Within r²SCAN, Ta3SiBi2 [Cm] is found to have a mean atomic volume of 24 Å³ per atom.
PdGaS3 [Pnnm] was studied in r2SCAN+rVV10, where its mean atomic volume equals 21 Å³ per atom.
Within HSE06, K4SrCr3O12 [P-3] is found to have a mean atomic volume of 18 Å³ per atom.
Mn6RhAl [Amm2] was studied in r²SCAN, where its mean atomic volume equals 14 Å³ per atom.
Within r2SCAN+U+rVV10, Fe3TeI4 [P213] is found to have a mean atomic volume of 36 Å³ per atom.
Within r2SCAN+U, Sr5Mn2O9 [C2/m] is found to have a mean atomic volume of 13 Å³ per atom.
Mo4Te3 [P2_1/m] was studied in r2SCAN+rVV10, where its mean atomic volume equals 25 Å³ per atom.
Sc3V3CH [Cm] was studied in r²SCAN, where its mean atomic volume equals 15 Å³ per atom.
Cr2SnBi4 [P-1] was studied in r2SCAN+rVV10, where its mean atomic volume equals 28 Å³ per atom.
Within r²SCAN, Rb2NiSe3 [P2_1/m] is found to have a mean atomic volume of 30 Å³ per atom.
LaHg2 [P6_3/mmc] was studied in r²SCAN, where its mean atomic volume equals 26 Å³ per atom. Experiment gives LaHg2 (P6/mmm) a volume of 25.83 Å³/atom (diffraction).
Within r²SCAN, Ti2MoTe4 [C2/m] is found to have a mean atomic volume of 25 Å³ per atom.
BiRuO5 [R-3c] was studied in r2SCAN+rVV10, where its mean atomic volume equals 12 Å³ per atom.
Sr2RuIO6 [P-1] was studied in r²SCAN, where its mean atomic volume equals 15 Å³ per atom.
Li8Fe7CoAs8 [P-4m2] was studied in r²SCAN, where its mean atomic volume equals 16 Å³ per atom.
Within r2SCAN+rVV10, AgCo2InTe6 [P2_1/c] is found to have a mean atomic volume of 27 Å³ per atom.